At the DFT-PBEsol level, the (100) face of monoclinic Pb2AgClBr4 (C2/m, #12) (d_slab = 5.9 Å) shows an electron affinity (EA) of 3.79 eV.
According to DFT-HSE06, Mg substituting for Ga (next to 4 As) in GaAlAsSb (R3m) (1 in 8) (remark: doubtful: it includes the strain energy of another functional's geometry) has an energy of substitution of 0.09 eV.
At the r2SCAN+rVV10 level, the Cu_Mn defect in triclinic SnMnF6 (P-1, #2) (1 in every 4 substituted) shows a net spin magnetic moment per cell of 4 Bohr magnetons and a maximum atom-resolved spin moment of 4.416 Bohr magnetons.
According to PBEsol+DMFT, the Sn_Sb defect in tetragonal MnLiSb (P4/nmm, #129) (1 in every 8 substituted) has a maximum long-time d-shell magnetic moment in the paramagnetic phase of 4.721 Bohr magnetons and a largest equal-time local magnetic moment of any d shell of 4.752 Bohr magnetons.
At the r2SCAN-L level, the neutral V_K defect in monoclinic potassium tetraiodoaurate (KAuI4) (P21/c, #14) (24-atom simulation cell, with respect to the elemental phases) (remark: doubtful: it includes the strain energy of another functional's geometry) shows a formation energy E_f of 3.95 eV.
According to vdW-DF3-opt2, the (010) surface of BaPtBi3 (Pmn21) (13.1 Å film) has a WF of 3.43 eV.
According to DFT-r2SCAN, the neutral H_i defect in orthorhombic K2HN3C3O3 (Cmcm, #63) (24-atom simulation cell, with respect to the elemental phases) has a formation energy E_f of 1.97 eV.
According to MACE-MPA-0+D3(BJ) (machine-learned potential), the neutral V_Mo defect (site 4 of 4) in trigonal ordered MoS1.75Te0.25 (P3m1, #156) (36-atom simulation cell, with respect to the elemental phases) has a formation energy E_f of 2.93 eV.
At the MS-B86bl level, the (100) face of tetragonal ZnPt2ScLa (I-4m2, #119) (d_slab = 6.1 Å) (remark: doubtful: it includes the strain energy of another functional's geometry) shows a surface energy σ of 1.19 J m⁻².
At the r2SCAN+D3(BJ) level, tetragonal Cu8P (I4/mmm, #139) shows a ΔH_f of -0.01 eV atom⁻¹.
According to DFT-r2SCAN, Al substituting for Sn in SnZrCl6 (R-3) (1 in 4) has a net spin magnetic moment per cell of 1 Bohr magnetons and a maximum atom-resolved spin moment of 0.163 Bohr magnetons.
At the DFT-HSE06 level, a substitutional vanadium impurity at the tellurium site in a sheet of Te2SeO7 (1 in every 8 substituted) shows a cell length a of 4.907 angstrom, a b of 8.868 angstrom, a vertical height h between the lowest and highest atoms of 9.445 angstrom, a mean distance between the dopant and its 5 nearest neighbours of 1.874 angstrom and a ΔA_atom/A_atom of 3.180 %.
At the PET-OMat-S (machine-learned potential) level, half-Heusler SnAuEr (F-43m, #216) shows a volume per atom of 24.9 A^3/atom. Measurements on it find a volume of 24.02 Å³/atom (diffraction).
According to MACE-MPA-0 (machine-learned potential), the Au_Ru defect in tetragonal AgRuSc2C (P4/mmm, #123) (1 in every 6 substituted) has an energy of substitution of 0.57 eV.
At the GAM level, the (11-20) face of rhombohedral Cu3Ni3Co (R3m, #160) (d_slab = 6.2 Å) shows a DOS within ~0.2 eV of E_F of 1.138 states/eV per atom, a spin polarisation of the electronic states near the Fermi level of -75.25 % and a maximum atom-resolved spin moment of 1.949 Bohr magnetons.
According to mBJ, the neutral O_i defect in M'-type lutetium tantalate (periodic cell with 24 atoms) has a computed maximum bandgap in the neighbourhood of the Fermi energy of 5.219 eV and a computed highest occupied to lowest unoccupied eigenvalue gap of 5.219 eV.